When AlAs (zincblende, F-43m) is measured, the electron affinity is 3.5 eV (298 K). According to PBEsol, the WZ aluminium arsenide(11-20) surface (16.2 Å thick layer) has a conduction band minimum below the vacuum level of 3.89 eV.

According to HSE06, GeHf3O8 in C2 has a calculated widest band gap in the vicinity of the Fermi level of 6.024 eV and a calculated electronic gap between occupied and empty levels of 6.024 eV.

According to SevenNet-l3i5 (machine-learned potential), LaY2LuO6 in P3m1 has a formation energy per atom of -3.47 eV/atom.

At the PBE+D3(BJ) level, ordered Hf0.5Ti0.5S2 in P2/m shows a mean interlayer spacing ⟨d⟩ of 5.636 angstrom.

At the PBE level, a (111) slab of Mg3Sc (≈8-Å-thick layer) shows a calculated bandgap of 0.00 eV.

According to PBE, a (110) slab of Ca2SrPBi (film thickness ~9 Å, plane indexed on the ordered lattice, Sb replacing the outermost Bi atoms) has a calculated bandgap of 0.34 eV.

At the PBEsol level, Al3BN4 in Cm shows an atomic volume of 9.3 Å^3/atom.

According to optB88-vdW, a neutral Hf vacancy in HfZrTiN3 in P3m1 (24-atom cell, from the pure elements) (remark: doubtful: it includes the strain energy of another functional's geometry) has a formation enthalpy of 2.72 eV.

At the PBEsol level, the (110) surface of zinc-blende GaN in F-43m (11.1 Å film) shows an avg. NN distance r_NN of 1.911 angstrom, a slab thickness between the outermost nuclei of 9.605 angstrom and a shortest interatomic distance d_min of 1.842 angstrom.

At the PET-OMAD-S (machine-learned potential) level, a neutral titanium-on-silicon antisite defect (Ti(Si)) (next to 2 Hf, 9 Si and 3 Ti) in ordered Hf0.25Ti0.75Si2 in C222 (36-atom host supercell, chemical potentials taken from the elemental phases) shows a formation enthalpy of 0.98 eV.

Experimentally, CdO (Fm-3m) has an optical gap of 2.29 eV (polycrystal, direct, Burstein-shifted, electron concentration 0.9 to 1.6e20 cm-3, photocurrent quantum yield spectra). According to HSE06, the (110) surface of CdO in F-43m (9.0 Å film) has a calculated bandgap of 1.61 eV.

At the PBEsol level, Ge substituting for Al in SrAl2Si2 in P-3m1 (1 in 12) shows a unit-cell parameter a of 4.191 angstrom, a cell parameter along the c axis of 7.279 angstrom, an average distance from the impurity site to the 4 nearest atoms of 2.511 angstrom and a relative change in volume per atom of -0.084 %.

Experiment gives TaS2 (P63/mmc) a work function of 5.6 eV. According to r2SCAN+D3(BJ), a sheet of TaS2 in R-3m (2 layers) has a WF of 5.11 eV.

According to PBE, arsenic incorporated on the silicon sublattice (As(Si)) (site 1 of 3) in orthorhombic barium silicide in Pnma (1 out of 16) has a unit-cell parameter a of 9.060 angstrom, a b-axis lattice constant of 6.747 angstrom, a cell parameter along the c axis of 11.56 angstrom, an average distance from the impurity site to the 3 nearest atoms of 2.505 angstrom and a relative change in volume per atom of -0.352 %.

According to HSE06, ordered In0.25Ga0.5Sc0.25N in P3m1 has a calculated bandgap of 2.26 eV.

According to PBEsol, SnGe2Se3 in P3m1 has a calculated bandgap of 0.19 eV.

According to SevenNet-0 (machine-learned potential), a neutral nickel-on-hafnium antisite defect (Ni(Hf)) (site 1 of 2) in ordered HfNiSi0.75Ge0.25 in P-43m (24-atom host supercell, chemical potentials taken from the elemental phases) has a formation enthalpy of 2.66 eV.

According to PW91, cobalt incorporated on the lithium sublattice (Co(Li)) in lithium hydride (LiH) in Fm-3m (1 out of 27) (remark: doubtful: it includes the strain energy of another functional's geometry) has a ΔE_sub of 1.37 eV.

According to PBEsol, ordered NiSn0.25Si0.75 in Pmm2 has an atomic volume of 12.6 Å^3/atom.

According to PBE, a neutral Si vacancy in FeB-type TiSi in Pnma (32-atom cell) has an average displacement of first-nearest-neighbor atoms away from the defect site of -0.021 angstrom and a maximum host-atom displacement Δr_max of 0.130 angstrom.

At the PET-OMat-S (machine-learned potential) level, FeNiB2 in Amm2 shows an atomic volume of 8.0 Å^3/atom.

Measurements on InSb (F-43m) find a formation enthalpy of -30.5 kJ/mol (298.15 K). According to r²SCAN, wurtzite indium monoantimonide in P6_3mc has a formation energy per atom of -0.23 eV/atom.

According to WC, C16 Al2Cu has a DOS within ~0.2 eV of E_F of 0.347 states/eV per atom.

According to PBE+D3(BJ), a free-standing 2D crystal of Bi2InSbTe6 in Cm (layer number N = 1) has a calculated bandgap of 0.54 eV.

At the MACE-MPA-0 (machine-learned potential) level, Ag3Au5Zn8 in Pm-3m shows a mixing enthalpy with respect to Pm-3m AgZn and Pm-3m AuZn of -12.16 meV atom⁻¹ and a Poisson's ratio from the Hill-averaged bulk and shear moduli of 0.422.

At the PBE level, the MgTaNbO6(100) surface in P4_2nm (9.5 Å thick layer) shows a calculated lowest direct band-gap energy E_dir of 2.880 eV.

According to PBE, the Ta3Mo3N4(110) surface in P4mm (4.3 Å thick layer) has a calculated bandgap of 0.00 eV.

At the LDA level, the (110) surface of MnFeCoNi in Pmm2 (4.0 Å film) shows a net magnetic moment μ of 2.22 μ_B/atom.

According to PBEsol, the PtCuAl2(001) surface in P2_1 (9.6 Å thick layer) has a DOS within ~0.2 eV of E_F of 0.319 states/eV per atom.

According to PBE, nitrogen incorporated on the oxygen sublattice (N(O)) (site 2 of 3) in ordered Hf0.25Ti0.75O2 in Cmmm (6.25% N doping) has a net spin magnetic moment per cell of 1 Bohr magnetons and a highest spin moment of any atom of 0.451 Bohr magnetons.

At the r²SCAN level, a neutral W vacancy in NbWS4 in P-6m2 (24-atom cell) shows a DOS within ~0.4 eV of E_F of 0.653 states/eV per atom.

According to PBE, the (001) surface of TlCl in Fm-3m (16.3 Å film) has a conduction band minimum below the vacuum level of 2.77 eV.